Calculated properties

Formula & Space group & System & Theory & Remark & Result & lab value \\
\hline
ordered Cd₀.₈Hg₀.₂Te & R3m & +1.6% (0001) biaxial strain & revPBE & - & volume 38.9 Å³ per atom & - \\
Sn2SiGeO8 & Immm & +2% biaxial strain in the (001) plane & DFT-r2SCAN & - & hole mass (harmonic mean over directions) 1.444 m_e & - \\
Ga3AlP3Sb & Pmm2 & - & DFT (LDA) & - & lattice constant a 3.931 Å; lattice constant b 3.934 Å; lattice constant c 11.16 Å; density 4.340 g/cm³; mean distance to the nearest neighbour 2.387 Å & - \\
barium ferroniobate (Ba₂FeNbO₆) & P4/mmm & -2% (110) biaxial strain & r2SCAN+rVV10 & not the ground state & net moment 0.47 μB per atom & - \\
PbCdTe₂ & I4/mcm & - & DFT-r2SCAN & - & mean electron mass 0.21 electron masses & - \\
CuInSSe & Pmm2 & - & DFT-r2SCAN & - & volume 22.9 Å³ per atom & - \\
cubic strontium tin oxide & - & +2% strain along the [001] axis, no transverse cell relaxation & DFT-PBE & - & mean distance to the nearest neighbour 2.234 Å; shortest distance from Sn to its first shell of neighbours 2.056 Å; longest distance from Sn to its first shell of neighbours 2.097 Å & - \\
Ti₂SiCN₂ & P3m1 & - & optB88-vdW & - & energy of formation -1.25 eV per atom & - \\
RbK₃Dy₂Co & Cmcm & - & DFT-PBE & - & lattice constant a 6.944 Å; lattice constant b 12.69 Å; lattice constant c 16.46 Å & - \\
lead hafnium oxide (PbHfO₃) & I4/m & +3% (001) biaxial strain, out-of-plane dimension fixed & DFT-PBEsol & - & mean distance to the nearest neighbour 2.019 Å; shortest distance from O to its first shell of neighbours 1.924 Å; longest distance from O to its first shell of neighbours 2.056 Å & - \\
InGa₂P₂As & P3m1 & P = 4 GPa & PET-MAD-S 1.6 (machine-learned potential) & - & lowest optical phonon at the zone centre (negative if imaginary) 44.91 cm⁻¹ & - \\
ordered Mg₀.₅Zn₀.₅O & C2/m & +1% [010] uniaxial strain & PBE0 & - & calculated band gap 4.54 eV & Mg0.5Zn0.5O (alloy, P63mc): band gap = 4.5 eV (film) \\
PtNiGeSi & Pm & - & PET-OMat-S (machine-learned potential) & - & shear modulus (Hill average) 56.23 GPa; Young's modulus (Hill average) 150.1 GPa & - \\
cubic perovskite potassium trifluoromanganate & - & - & DFT-PBEsol & - & bulk modulus 69 GPa & bulk modulus = 64.89 GPa (perovskite, single crystal, 298 K, adiabatic, ultrasonic pulse) \\
TiTaO₄ & Pmn2₁ & - & PET-OMat-S (machine-learned potential) & - & lowest optical phonon at the zone centre (negative if imaginary) 65.08 cm⁻¹ & - \\
tetragonal hafnium(IV) oxide & - & - & GW (G0W0@PBE) & - & calculated band gap 6.15 eV & HfO2 (phase not stated): band gap = 5.8 eV (approximate) \\
RhPtO₄ & Pmmm & +1.2% (001) biaxial strain & DFT-PBE & - & density of states within about 0.4 eV of the Fermi level 0.603 states/eV per atom; energy relative to the unstrained cell 4.775 meV/atom; mean in-plane stress, positive in tension 5.957 GPa & - \\
lithium zinc thiophosphate (LiZnPS₄) & I4̄ & -4.5% (001) biaxial strain, out-of-plane dimension fixed & DFT-PBEsol & without LO-TO splitting & top optical phonon 560 cm⁻¹ & - \\
NbW₃S₈ & Pmm2 & +2.4% strain along the [001] axis, no transverse cell relaxation & DFT-PBE & - & density of states within about 0.4 eV of the Fermi level 0.223 states/eV per atom & - \\
ordered Ge₀.₅Si₀.₅O₂ & Imm2 & P = 7.5 GPa & DFT (LDA) & - & hole mass (harmonic mean over directions) 1.781 m_e & - \\
In2AlAsSb2 & P3m1 & at 6 GPa & PBE0 & - & calculated band gap 1.03 eV & - \\
CrSi2 & I4/mmm & - & MACE-MPA-0 (machine-learned potential) & - & bulk modulus 208 GPa & CrSi2 (P6222): bulk modulus = 172 GPa (single crystal) \\
ordered W₀.₅Mo₀.₅N & P3̄m1 & P = 16 GPa & DFT-PBE & - & volume 9.7 Å³ per atom & - \\
SnGe₂HfO₈ & Cmm2 & - & PET-MAD-S 1.6 (machine-learned potential) & - & lowest optical phonon at the zone centre (negative if imaginary) 100.3 cm⁻¹ & - \\